Sn2GeSi2 (space group C2/m)
functional: PBEsol
remark: without LO-TO splitting
highest zone-center phonon frequency: 461 cm⁻¹

(100)-oriented BaAuNiSn2 surface (space group P4/nmm), film thickness 7.0 Å
functional: LDA
work function: 3.71 eV

Y2Rh3Si (space group R-3m), neutral Va_{Y}, supercell of 24 atoms
functional: HSE06
density of states within about 0.4 eV of the Fermi level: 0.390 states/eV per atom

WMo3 (space group Pm-3n), neutral Mo-on-W antisite, 32-atom cell
functional: BEEF-vdW
density of states within about 0.4 eV of the Fermi level: 0.638 states/eV per atom

(100)-oriented GaB2As2Sb surface (space group Imm2), film thickness 3.5 Å
functional: LDA
ionization potential: 5.10 eV

BaRh2GaAs (space group I4mm), Sn_{Ga}, substituted fraction x = 1/5
functional: r2SCAN
substitution energy: 0.47 eV

La3GeN (space group P4/mbm)
functional: r²SCAN-L
density of states within about 0.2 eV of the Fermi level: 0.851 states/eV per atom

CaGeO3 (space group C2/c)
functional: SevenNet-0 (machine-learned potential)
volume: 13.9 Å³ per atom
experiment: CaGeO3 (Pnma): volume 10.32 Å³/atom (diffraction)

LaFeCoB2 (space group I-4m2)
functional: r2SCAN
volume: 13.4 Å³ per atom

Y2Pt2Sn (space group P4/mbm), Ni substituting for Pt, 1 in 12
functional: BEEF-vdW
remark: doubtful: it includes the strain energy of another functional's geometry
substitution energy: 1.28 eV

Ba2InGaO5 (space group Ima2), Zn_{Ga}, substituted fraction x = 1/4
functional: r2SCAN
remark: doubtful: it includes the strain energy of another functional's geometry
substitution energy: 2.99 eV

HfSn4S2Se8 (space group P3m1), P_{S} (site 2 of 2), 12.5% P doping
functional: PBEsol
net spin moment of the cell: 0.972 μB
largest spin moment on one atom: 0.464 μB

(010)-oriented BaScAuTe3 surface (space group P21/m), film thickness 13.0 Å
functional: HSE06
calculated smallest direct gap: 1.667 eV

Sn5Ge4Si (space group Cm), neutral Va_{Sn} (site 2 of 5), vs. pure elements, 30 atoms/cell
functional: r2SCAN
formation energy: 1.84 eV

W5Mo7 (space group P2/m), neutral C_{i}, supercell of 24 atoms
functional: SCAN+rVV10
density of states within about 0.4 eV of the Fermi level: 0.567 states/eV per atom

SrAuIn (space group Pnma), (100) surface, 3.8 Å film
functional: HSE12s
density of states within about 0.2 eV of the Fermi level: 0.754 states/eV per atom

Y2NiGe3 (space group P6/mmm), neutral Va_{Ni}, vs. pure elements, 24 atoms/cell
functional: SevenNet-l3i5 (machine-learned potential)
formation energy: 0.55 eV

Be2HgZn3S6 (space group C2)
functional: PBEsol
bulk modulus: 80 GPa

ScMnGe (space group P4/nmm)
functional: PBEsol+SOC
net magnetic moment: 0.71 μB per atom

Sr2CN2F2 (space group P-3m1), (11-20) surface, 8.0 Å film
functional: LDA
electron affinity: 1.59 eV

MgCdSSe (space group P3m1), (11-20) surface, 10.4 Å film
functional: PBEsol
surface energy: 0.43 J/m²

CaPd2PAs (space group I4mm)
functional: HSE06
calculated band gap: 0.00 eV

LaCu2F6 (space group C2/m), (010) surface, 6.1 Å film
functional: PBEsol
net magnetic moment: 0.11 μB per atom

InSiTe3, two-dimensional crystal
functional: LDA (VWN)
calculated widest gap near the Fermi level: 0.765 eV
calculated gap between filled and empty levels: 0.765 eV

(001)-oriented MgPd2Ag6 surface (space group C2/m), film thickness 6.0 Å
functional: BLYP
remark: doubtful: it includes the strain energy of another functional's geometry
surface energy: 0.65 J/m²

(010)-oriented CaHOF surface (space group Pmn21), film thickness 11.1 Å
functional: r²SCAN+rVV10
ionization potential: 6.99 eV

Pd25Ge9 (space group P-3), Si_{Ge} (8-fold site), substituted fraction x = 1/9
functional: TASK
density of states within about 0.4 eV of the Fermi level: 0.384 states/eV per atom

Ru2NiCuAl4 (space group Pmmm)
functional: HSE06
calculated band gap: 0.00 eV

(100)-oriented CoGa2 surface (space group I4/mmm), film thickness 4.0 Å
functional: PBEsol+DMFT
largest lasting moment of a d shell in the paramagnet: 0.238 μB
largest instantaneous moment of a d shell: 1.398 μB
mass enhancement of the quasiparticles: 1.284

IrNi4, (100) film, about 8 Å thick ({310} on the underlying cubic axes), with Fe for the outermost Ni
functional: r2SCAN
density of states within about 0.2 eV of the Fermi level: 0.815 states/eV per atom
spin polarisation near the Fermi level: -51.30 %
largest spin moment on one atom: 3.360 μB

(001)-oriented RhSn4 surface (space group I41/acd), film thickness 11.6 Å
functional: HISS
density of states within about 0.2 eV of the Fermi level: 0.357 states/eV per atom

(110)-oriented Rh2CuAl surface (space group Fm-3m), film thickness 4.2 Å
functional: rev-vdW-DF2
work function: 5.11 eV